{"formula": "GaAl4Sb5", "sg": "No. 44", "xc": "r2SCAN+rVV10, with faces that a learned potential relaxed and DFT didn't", "5 nm particle formation energy from slabs optimized with a machine learning potential rather than DFT [eV atom⁻¹]": -0.047}
{"formula": "GaTi3N2", "sg": "No. 194", "xc": "r2SCAN", "E_form [eV atom⁻¹]": -1.52}
{"formula": "Sc4CoNi2", "sg": "No. 166", "xc": "r2SCAN", "atomic volume [Å³ per atom]": 17.4}
{"formula": "orthorhombic SrZrO3", "sg": "No. 62", "xc": "r2SCAN+rVV10", "bulk elastic modulus [GPa]": 163, "expt.": "bulk modulus 157 GPa (powder, quoted from McKnight et al. and Knight and Bull)"}
{"formula": "Nd2O2S", "sg": "P-3m1", "xc": "HSE06", "theoretical density [g cm⁻³]": 6.31, "signed distance to the hull of all other phases (positive above) [meV/atom]": -119, "expt.": "density 6.22 g/cm³"}
{"formula": "Mg8Al16Ge8PN31", "sg": "No. 8", "xc": "r2SCANh", "theoretical band-gap energy (incl. SOC) [eV]": 3.54, "theoretical density [g cm⁻³]": 3.87, "signed distance to the hull of all other phases (positive above) [meV/atom]": 107}
{"formula": "Ti3PbB", "sg": "No. 221", "xc": "r2SCAN", "remark": "the magnetic order is undecided", "largest site-resolved magnetic moment [Bohr magnetons]": 0.21, "net magnetization [T]": 0.00, "absolute DOS spin polarization at E_F [%]": 0.00, "E(lowest non-FM order) − E(FM) [meV per magnetic atom]": -3}
{"formula": "Mn2Pd7Au3(012)", "sg": "No. 69", "xc": "r2SCAN", "workfunction [eV]": 4.83}
{"formula": "Ba2PtSn6", "sg": "No. 164", "xc": "r2SCAN+rVV10", "theoretical bandgap energy [eV]": 0.00}
{"formula": "Sb2Se2S", "sg": "R-3m", "case": "orbitals: S Sb Se", "xc": "r2SCAN+D4", "area-normalized exfoliation energy [meV Å⁻²]": 16.3, "S s contribution to the monolayer valence band maximum [%]": 1, "S p contribution to the monolayer valence band maximum [%]": 24, "Sb s contribution to the monolayer valence band maximum [%]": 21, "Sb p contribution to the monolayer valence band maximum [%]": 1, "Se s contribution to the monolayer valence band maximum [%]": 0.00}
{"formula": "LiNbO3-type MgSnO3", "xc": "HSE06", "HSE06 Fermi surface complexity factor for electrons": 1, "minimum eigenvalue of the electron effective mass tensor at the HSE06 level [mₑ]": 0.32, "maximum eigenvalue of the electron effective mass tensor at the HSE06 level [mₑ]": 0.33, "assured electron complexity factor (HSE06)": 1, "assured conduction-band density of states effective mass at the HSE06 level [mₑ]": 0.32, "smallest HSE06 direct gap between the first and second conduction bands near the band edge (up to 5 eV) [eV]": 4.00}
{"formula": "NaCu2Ga3", "sg": "No. 63", "xc": "r2SCAN", "bulk elastic modulus [GPa]": 67}
{"formula": "AgInMo2O8", "sg": "No. 13", "xc": "HSE06", "E_form [eV atom⁻¹]": -1.64}
{"formula": "Zr3GeN(130)", "sg": "No. 63", "xc": "r2SCAN", "remark": "on (130), with the saddle 0.65 eV below the gas", "kinetic barrier to dissociative adsorption of H2O gas with the r2SCAN meta-GGA [eV]": 0.00}
{"formula": "Ca16TiSi7O32", "sg": "No. 1", "xc": "r2SCAN", "net spin moment [μ_B/atom]": 0.00}
{"formula": "Cs2HfO3", "sg": "Cmcm", "xc": "HSE06", "net spin moment [μ_B/atom]": 0.00}
{"formula": "Sc16Mg32Cu16N", "sg": "No. 123", "case": "no spin", "xc": "r2SCAN", "E_form [eV atom⁻¹]": -0.14}
{"formula": "ThPt2Si2", "sg": "No. 129", "case": "neutral vacant platinum site", "xc": "r2SCAN", "M_tot(with vacancy) − M_tot(pristine) [Bohr magnetons]": 0.00}
{"formula": "Nd2TeS2", "sg": "P-3m1", "xc": "the study of doping limits (r2SCAN+rVV10, against HSE06's band edges)", "n-type doping limit below the CBM [eV]": -0.38, "lowest Fermi level attainable by p-type doping, referenced to the VBM [eV]": 0.35, "larger of the doping-limit offsets E_C − E_lim(n) and E_lim(p) − E_V [eV]": 0.35}
{"formula": "La3Au3Bi4(111)", "sg": "No. 220", "xc": "r2SCAN", "surface energy σ [J/m^2]": 0.87}
{"formula": "TaW7", "sg": "No. 166", "case": "slab: large", "xc": "RPBE", "CO adsorption energy using the revised PBE functional of Hammer, Hansen and Nørskov [eV]": -1.678}
{"formula": "Li2B2Se5", "sg": "No. 15", "xc": "r2SCAN+rVV10", "E_form [eV atom⁻¹]": -0.62}
{"formula": "TiTa2Nb2(001)", "sg": "No. 139", "xc": "RPBE", "E_ads(N) from RPBE [eV]": -2.59}
{"formula": "MoB4", "sg": "Immm", "case": "(110) surface", "xc": "r2SCAN+rVV10", "workfunction [eV]": 4.99}